First-principles data

In the lab, Co2TiGa (Fm-3m) shows a formation enthalpy of -216.8 kJ/mol (powder, 298 K, high-temperature direct synthesis calorimetry). r²SCAN predicts that Co2TiGa (Fm-3m) has a ΔE$_f$ of -0.51 eV atom⁻¹.

HSE06+D3 gives As2Se3 (R-3m) a net magnetic moment μ of 0.00 μ_B/atom.

r2SCAN+rVV10 predicts that Th2CN (R-3m) has a bulk elastic modulus of 174 GPa.

r²SCAN gives CeTa2Ru3 (P4/mmm) a ΔE$_f$ of -0.45 eV atom⁻¹.

first-order quasi-harmonic phonons in HSE06 (with r2SCAN's k-mesh correction) gives Lu2 O4 (#12) a HSE06 volume at 300 K including vibrational effects of 12.33 Å3/atom and a fraction of the positive contribution to thermal expansion canceled by modes with negative Grüneisen parameters at 300 K (HSE06) of 0.00 %.

Measurements on C1 Cs2 O3 (P21/c) find a volume of 21.21 Å³/atom (diffraction). r2SCAN+rVV10 gives C1 Cs2 O3 (#14) a volume of 20.3 Å3/atom.

r²SCAN gives C15 HfFe2 (Fd-3m) a ΔE$_f$ of -0.26 eV atom⁻¹.

r2SCAN+rVV10 predicts that TiS (P-6m2) has a bulk elastic modulus of 153 GPa.

a calculation of effective masses (r2SCAN on HSE06's structure, without spin-orbit coupling) gives Ac1 Al1 O3 (#221) an average hole effective mass of 1.46 m₀, an effective hole mass m$_h$* along the direction of smallest mass of 1.46 m₀, a hole effective mass in the heaviest direction of 1.46 m₀, a DOS effective mass m$_d$* for holes of 6.66 m₀, a vertical energy spacing from the valence band edge to the next band below of 0.00 eV and a minimum VB1–VB2 splitting over states near the VBM of 0.00 eV.

r2SCANh gives Ag7 La8 Na1 O16 (#2) a ΔE$_f$ of -2.44 eV atom⁻¹.

r2SCAN+U gives Ba1 Mo6 O10 (#62) a volumetric mass density of 6.72 g/cm³ and an energy above the convex hull of competing phases of 171 meV/atom.

r²SCAN predicts that Fe3 Ir4 (#139) has a volumetric mass density of 16.60 g/cm³, an energy above the convex hull of competing phases of 140 meV/atom, a cohesive energy of 6.11 eV atom⁻¹ and a total density of states (TDOS) at E$_F$ of 0.84 per eV per atom.

r²SCAN predicts that the (102) surface plane of Fe1 Mn3 (#47) has a γ$_{surf}$ of 1.87 J m-2.

r²SCAN predicts that Co(ClO4)2 (R-3) has a bulk elastic modulus of 13 GPa.

HSE gives Br1 F1 Ge1 (#62) a computed E$_g$ of 4.21 eV.

r2SCAN+rVV10 predicts that Ge1 K1 La1 Se4 (#4) has a volume of 29.4 Å3/atom.

r2SCAN+U gives Mn2 O8 Sn3 (#186) (element: Li) an average binding energy E$_b$ of Li inserted into the lattice voids of 1.57 eV, a mean lithium intercalation potential of 1.57 V, a volumetric strain ΔV/V$_0$ due to filling with Li of 3.3 % and an energy of the Li-filled structure relative to competing phases of 66 meV/atom.

GGA-PBEsol predicts that C1 Hf3 Si1 (#63) has a bulk elastic modulus of 173 GPa.

r2SCAN+rVV10 predicts that cubic MgO$_2$ has a bulk elastic modulus of 146 GPa.

r²SCAN gives elpasolite Cs2NaYF6 (Fm-3m) a bulk elastic modulus of 38 GPa.

r²SCAN predicts that the (0001) surface plane of hexagonal BaFeO$_3$ has a DFT-r2SCAN adsorption energy of atomic hydrogen of -1.237 eV.

G₀W₀@r2SCAN (with r2SCAN's spin-orbit coupling added) predicts that Ag1 Ga1 S4 Zn2 (#82) has a computed spin-orbit-corrected G0W0 minimum direct gap of 2.60 eV and a computed minimum direct gap minus fundamental gap from G0W0 with spin-orbit coupling of 0.00 eV.

r²SCAN predicts that the (100) surface plane of Pd5 Sn2 (#62) has an E$_{vac}$ − E$_F$ of 4.45 eV.

r2SCAN+rVV10 predicts that Na2InBi2 (C2/m) has a volume of 30.6 Å3/atom.

r²SCAN gives the (001) surface of Zn2GeAs4 (Pnma) an ionization potential of 5.06 eV.

r²SCAN predicts that the (110) surface plane of Ga1 Ti2 W1 (#123) (slab: large) has a DFT-r2SCAN adsorption energy of atomic fluorine of -2.46 eV.

r²SCAN predicts that Ce3 O14 Th4 (#12) has a net magnetic moment μ of 0.00 μ_B/atom.

r2SCAN+U predicts that Cu2 Ge1 Mg1 O4 (#31) (ISPIN = 1) has a volumetric mass density of 5.05 g/cm³.

r²SCAN gives Cu1 Pd1 S2 (#53) a ΔE$_f$ of -0.34 eV atom⁻¹.

r²SCAN predicts that the (001) surface plane of Co1 La3 Sn7 (#38) has an adsorption energy of the undissociated H$_2$O molecule with the r²SCAN meta-GGA of -0.67 eV.

r2SCAN+rVV10 gives Ca2BeAsP (C2/m) a weighted surface energy γ̄ (Wulff shape) of 0.86 J m-2, a percentage of total facet area from the dominant form in the equilibrium morphology of 29 %, a flatness of the equilibrium crystal shape of 1.16, a particle elongation (Gibbs–Wulff construction) of 1.005, a Wulff shape sphericity Ψ of 0.91 and an energy of formation for a particle 5 nanometres in size of -0.998 eV atom⁻¹.

r2SCAN+rVV10 predicts that Ag1 Bi1 S1 (#62) has a net magnetic moment μ of 0.00 μ_B/atom.